Compound, Space group, Case, Theory, Remark, Result, experiment
monoclinic HfO2, -, "Sn_Hf–V_O, charge -1, spin 1/2, on the O site with 3 Hf at a mean 2.08 Å, about C1 symmetry, nucleus: O with 3 Hf at 2.08 to 2.14 Å, 2.89 Å from the atom with the most spin", hybrid DFT (HSE06), -, atomic p spin population ρp (PAW sphere) 0.010 electrons, -
gas-phase reaction Ru(C2H4)(CO)4 → Ru(C2H4)(CO)3 + CO, -, -, a collision-limit estimate on CCSD(T)//PBE0-D3(BJ), not checked against measurements, "upper-bound log10 k(p→∞) at 200 °C, with k in s⁻¹ 3.2; upper-bound log10 k(p→∞) at 300 °C, with k in s⁻¹ 5.8; upper-bound log10 k(p→∞) at 400 °C, with k in s⁻¹ 7.7", -
amorphous Ga-Zn oxide (Ga:Zn = 2:1), -, "Ga atom (neighbours O at 1.79, 1.82, 1.86 and 1.88 Å; nearest metal Ga at 3.10 Å; 4.55 Å from the defect) at an O vacancy (charge +1; the missing O was bonded to 2 Ga and 2 Zn; nearest metals Ga at 1.8 Å, Zn at 2.1 Å, Ga at 2.4 Å, Zn at 2.5 Å and Ga at 3.4 Å)", LAK on r2SCAN geometries, not checked against measurements; a learned potential made the glass; the isotropic part lacks core polarization; this form is never the stable one in HSE06, isotropic average Tr(A)/3 of the ⁶⁹Ga hyperfine tensor 60.9 MHz; ⁶⁹Ga hyperfine tensor principal component with the smallest absolute value 57.7 MHz; intermediate-magnitude principal component of the gallium-69 hyperfine interaction 58.0 MHz; principal value of A(⁶⁹Ga) with the largest magnitude 67.1 MHz, -
reaction cyclo[CH(SiI3)CHCHCHCH]* → cyclo[CH(SiI2)CHCHCHCH]* + I* on Si-terminated C49-TiSi2(021) (axes a < c < b), -, -, harmonic transition-state theory on r2SCAN+rVV10//rev-vdW-DF2, the same calculation in rev-vdW-DF2 missed its lab check on barriers, decadic logarithm of the forward rate coefficient in s⁻¹ at 200 °C 6.5; decadic logarithm of the forward rate coefficient in s⁻¹ at 300 °C 7.6; decadic logarithm of the forward rate coefficient in s⁻¹ at 400 °C 8.4; log10 of the reverse reaction rate per site in s⁻¹ at unit coverages and 300 °C -1.5; log10 of the reactive sticking probability at 300 °C -0.1, -
the reaction WBr4* → WBr3* + Br* on W(110), -, -, harmonic transition-state theory on rev-vdW-DF2, "this method missed its lab check on barriers; the barrier may be too low, as DFT didn't follow the whole path; a reactant or product has no intact minimum", decadic logarithm of the forward rate coefficient in s⁻¹ at 200 °C 10.9; decadic logarithm of the forward rate coefficient in s⁻¹ at 300 °C 11.2; decadic logarithm of the forward rate coefficient in s⁻¹ at 400 °C 11.4, -
reduced-density amorphous InGaZnO4 (ρ = 5.24 g cm⁻³), -, "Ga atom (bonded to 4 O; 3.24 Å from the defect) at interstitial H (charge +1; as a hydroxyl; nearest metals Zn at 2.4 Å, In at 2.6 Å, In at 2.9 Å, In at 3.1 Å and Ga at 3.2 Å)", HSE06 on r2SCAN geometries, such values missed their lab check; a learned potential made the glass, ⁷¹Ga quadrupole coupling C_Q (eQV_zz/h) -26.6 MHz, -
the gas-phase ion-pair formation e⁻ + PH(NHMe)2 → PH(NHMe)⁻ + NHMe⁺ (rearranged) + e⁻, -, -, CCSD(T)//ωB97X-D3(BJ), not checked against measurements, thermodynamic threshold energy at 0 K 8.42 eV, -
SnZr2C MAX phase, "P6_3/mmc, #194", r2SCAN-relaxed structure, r2SCAN + Boltzmann transport with a constant relaxation time, this method missed its lab check on Hall coefficients for a constant mean free path; a component's sign depends on the scattering that is assumed, "ordinary RH at 295 K (H ∥ a, low-field limit, negative if electron-like) -4.08 ×10⁻¹⁰ m³/C; ordinary part of the weak-field Hall coefficient at 295 K for H//c (RH < 0 if electron-like) -1.07 ×10⁻¹⁰ m³/C; ordinary Hall coefficient R0 in the weak-field limit at 295 K, averaged over directions (negative for electron-like carriers) -3.08 ×10⁻¹⁰ m³/C", -
HgCs, "P-1, #2", "crystal structure from r²SCAN, cell edges a, b, c in order of increasing length", PBEsol + Boltzmann transport with a constant relaxation time, the same calculation in r2SCAN missed its lab check on Hall coefficients for a constant mean free path; the mean Hall coefficient's sign depends on the scattering that is assumed, "ordinary Hall coefficient R0 in the weak-field limit at 295 K, averaged over directions (negative for electron-like carriers) -1.50 ×10⁻¹⁰ m³/C", -
(110)-oriented silicon with hydrogen surface termination outside the reaction site, -, "band of the bend of SiH bonded to three Si (4 modes per cell) at the reacting site after the step SiH3Cl(g) → SiH3* + Cl* (at two bonded surface atoms (bare Si and bare Si)), cell area 1.3 nm²", DFT (PBEsol), the product may have lower forms, intensity-weighted mean harmonic frequency 597 cm⁻¹, -
"Al2O3 (amorphous, 7.2 surface OH per nm²)", -, "surface O atom (bonded to H and Al, and to Si of the adsorbate; 0.3 Å below the adsorbate-free surface's top heavy atom) beside intact adsorbed SiH2, surface coverage 0.90 nm⁻²", PBEsol ΔSCF on r2SCAN+rVV10 geometries, "its lab check passed, but had no case like this; one small patch, and a learned potential made the glass; the surface is metastable, as it has a lower form; at best metastable, as a reacted form is lower; a bond of the surface opens", "O 1s binding energy (referenced to the vacuum level of the adsorbate-free surface, calibrated to one measured line) 538.41 eV; O 1s binding energy shift relative to the substrate peak 2.36 eV", -
the aqueous cleavage of the Si-O bond of Si(CH=CH2)(OH)2-OSiH3 (a cluster model of a low-k film or a silane's monolayer) by HF with H3O⁺, -, "3 further explicit waters, etchant at 1 mol/L, its parts already together, an alternative to the lowest path found, associative path", ωB97M-V/SMD//B3LYP-D4, this method missed its lab check, Gibbs free energy of activation ΔG‡ at 25 °C for the greatest climb from the reactants or any previously reached minimum 67.2 kJ/mol, -
α-cristobalite SiO2(101) surface with 4.9 single silanol groups per nm², -, "band of the wag of CH2 bonded to C and Si (mixed with the rock of CH3 bonded to C; one mode per cell) at the reacting site after the step O-H* + Si(nPr)(OMe)3 → O-Si(nPr)(OMe)2* + MeOH, cell area 1.6 nm²", DFT (PBEsol), such values missed their lab check in r2SCAN+rVV10; the product may have lower forms, wave number (harmonic) 1191 cm⁻¹, -
"complex of an O vacancy with extra H and F near the SiO2/InGaZnO4 interface (both amorphous, model 2)", -, "within non-crystalline SiO2, 1.7 Å from interface no. 1", hybrid DFT (HSE06), one site in one model; the defect moves or rebonds away from this site; this method missed its lab check, (+2/0) charge transition level above the VBM of amorphous InGaZnO4 1.72 eV, -
YCoC2, Amm2, "r2SCAN structure, axes a < b < c", r2SCAN with spin–orbit coupling + Boltzmann transport with a constant relaxation time, the same calculation in r2SCAN missed its lab check on Hall coefficients for a constant mean free path; the mean Hall coefficient's sign depends on the scattering that is assumed, "ordinary RH at 295 K (H ∥ a, low-field limit, negative if electron-like) 5.63 ×10⁻¹⁰ m³/C; ordinary low-field Hall coefficient RH for B ∥ b at 295 K (negative for electrons) 2.82 ×10⁻¹⁰ m³/C; ordinary part of the weak-field Hall coefficient at 295 K for H//c (RH < 0 if electron-like) -9.29 ×10⁻¹⁰ m³/C; ordinary Hall coefficient R0 in the weak-field limit at 295 K, averaged over directions (negative for electron-like carriers) -0.282 ×10⁻¹⁰ m³/C", -
an As dangling bond (backed by two Ga and one As) near the interface of Al2O3 on As-terminated GaAs(001), -, "1.2 Å into the GaAs from interface 1, the upper As-terminated (001) face of GaAs against Al2O3, total charge +1, reaction: As-H + H in a bond of the channel → bare As + H2", HISS, one path at one site in one model; a route with other bond changes is lower; the bonds that change differ from those named; an end point may not be fully relaxed; not checked against measurements, forward activation energy 2.42 eV; reverse barrier 0.72 eV, -
polar o-phase of Hf0.5Zr0.5O2 (Pca2₁), -, "(011) epitaxial film, +1% biaxial strain, alloy modeled by one Hf16Zr16O64 SQS", HSE06 on r2SCAN+rVV10 geometries, not checked against measurements, computed band gap 5.7 eV, -
rutile GeO2, "P4_2/mnm, #136", "Al_Ge center, charge -1, atom: Ge with 6 O at 1.85 to 1.91 Å, 2.8 Å from the defect", DFT (r2SCAN), -, net Bader charge on Ge in the ground state 2.58 e; shift in the QTAIM atomic charge of Ge from its value in the defect-free crystal 0.00 e, -
one Ga atom on free-standing pristine monolayer 1T-ZrS2, -, -, r2SCAN+rVV10, this method missed its lab check, depth of the deepest binding site below the free-atom energy (positive if bound) 2.47 eV; ΔE at the most stable site vs. bulk Ga 0.56 eV, -
B-Ta2O5, "C2/c, #15", Cu_Ta center, hybrid DFT (HSE06), less sure for a partly filled d or f shell; the host's gap is unsure; this method missed its lab check, (2+/1+) double donor level above the valence band 1.16 eV; (2+/1+) double donor level below the conduction band 3.60 eV; (1+/0) donor level above the valence band 1.42 eV; donor ionization energy (1+/0) 3.34 eV; (0/2−) transition level above the valence band 1.71 eV; (0/2−) transition level below the conduction band 3.05 eV, -
dissociation of adsorbed Al(CH3)2Cl into adsorbed Al(CH3)2 and Cl on Ni(111), -, -, harmonic transition-state theory on rev-vdW-DF2, this method missed its lab check on barriers; a bond is so stretched that an adsorbate may be little more than its pieces; a pose with a barely broken bond is lower; the path may not begin at the reactant's pose; it probably has a faster way to split, decadic logarithm of the forward rate coefficient in s⁻¹ at 200 °C 12.0; decadic logarithm of the forward rate coefficient in s⁻¹ at 300 °C 12.0; decadic logarithm of the forward rate coefficient in s⁻¹ at 400 °C 12.1, -
PdLi, "P-6m2, #187", -, RPBE, -, unit-cell edge length a 2.831 Å; unit-cell parameter c 4.214 Å, "a = 2.751, c = 4.227 Å (diffraction)"
Pd2Si, "P-62m, #189", -, PBEsol on rescaled r2SCAN geometries, not checked against measurements, bulk ballistic conductance per unit area along [0001] at 300 K 0.478 ×10¹⁵ S/m², -
Al2Au, "Fm-3m, #225", "C1 (fluorite) structure, fully relaxed tensile deformation in the [110] direction", DFT (r2SCAN), -, smallest Christoffel matrix eigenvalue ρv² over all directions at 15% tensile strain 10.9 GPa, -
a-Si3N4 surface bearing 4.3 NH2 groups and 4.3 NH groups per nm², -, "reaction N-H* + WCl5 → N-WCl4* + HCl, surface cell area 1.16 nm², p = 10 Pa", transition-state theory on rev-vdW-DF2//r2SCAN+rVV10, this method missed its lab check on sticking probabilities; includes a surface proton's move; its edge-sharing tetrahedra may be unusually reactive; one patch of a glass that a learned potential made; other bonds change too; the slab has a lower form, Arrhenius activation energy of the reaction from the adsorbed state at 250 °C 0.73 eV; decadic logarithm of the rate coefficient in s⁻¹ for reaction out of the adsorbed state at 250 °C 6.0, -
gaseous ZnS, -, name: zinc monosulfide, ωB97M-V//ωB97X-D3(BJ), -, zinc 4s content of the orbital containing the added electron in the relaxed negative ion 42 %; sulfur 3p content of the orbital containing the added electron in the relaxed negative ion 38 %; excess-electron MO fraction outside the free atoms' occupied AO shells (optimized anion) 18 %; √⟨r²⟩ of the excess-electron orbital at the anion's equilibrium structure 2.2 Å, -
rutile TiO2, -, "V_Ti center, charge -3, spin 1/2, about C1 symmetry, nucleus: Ti with 6 O at 1.86 to 2.11 Å, 3.2 Å from the atom with the most spin", hybrid DFT (HSE06), this charge is never the stable one, smallest-magnitude principal value of the ⁴⁷Ti hyperfine tensor 0.39 MHz; ⁴⁷Ti principal hyperfine coupling constant (intermediate in magnitude) 0.73 MHz; ⁴⁷Ti hyperfine matrix eigenvalue with the largest absolute value 0.90 MHz; core spin-polarisation contribution to the ⁴⁷Ti Fermi contact term -0.08 MHz, -
gaseous MoF3Cl2, -, name: dichlorotrifluoromolybdenum, binary-encounter-Bethe (BEB) theory on Hartree-Fock orbitals with an ωB97M-V threshold, not checked against measurements; its ionization threshold is unsure; Hartree-Fock's electronic state may differ from DFT's, total ionization cross section at an incident electron energy of 100 eV 11.8 Å²; total ionization cross section at an incident electron energy of 200 eV 10.1 Å²; total ionization cross section at an incident electron energy of 500 eV 6.35 Å²; total ionization cross section at an incident electron energy of 1000 eV 3.96 Å², -
"substitutional F on the O site in the TiN(001)/m-HfO2(010)/TiN(001) MIM stack, O-rich by 3.7 per nm²", -, "2.0 Å from the outermost atomic plane of the electrode at interface 1, coordinated by 2 Hf and 1 Ti, 9.4×10¹³ cm⁻²", hybrid DFT (HSE06), one site in one model; only its sign was checked against measurements, shift in electron barrier height (positive if the EWF increases) -0.14 eV, -
3C-SiC, -, "Fe_C center, under the most favourable growth conditions for the dopant, Δμ_Fe = -0.17 eV and Δμ_C = -0.22 eV relative to the elemental phases", r2SCAN with HSE06 band edges, the defect may not keep this charge in a larger cell; not checked against measurements, formation energy E_f of the defect with charge -1 for a Fermi level at the top of the valence band 8.62 eV, -
In-Ga-O in the amorphous phase (In:Ga at. ratio 3:1), -, "O atom (bonded to 3 In; 1.81 Å from the defect) at interstitial H (charge -1; as a hydroxyl; nearest metals In at 2.5 Å, In at 2.5 Å, In at 2.8 Å, In at 3.0 Å and In at 3.1 Å)", DFT (r2SCAN), "such values missed their lab check; a learned potential made the glass; it may ionize in a larger cell; metals trap two of the electrons, and in HSE06 such forms are almost never as stable as charge +1; includes a lasting rearrangement of the glass", ¹⁷O C_Q 4.64 MHz; quadrupolar asymmetry parameter ηQ 0.37, -
removal of one neutral fluorine atom from AlF(OH)⁺ in vacuum to leave Al(OH)⁺, -, -, ωB97M-V//ωB97X-D3(BJ), not checked against measurements, fragmentation energy at 0 K 5.65 eV, -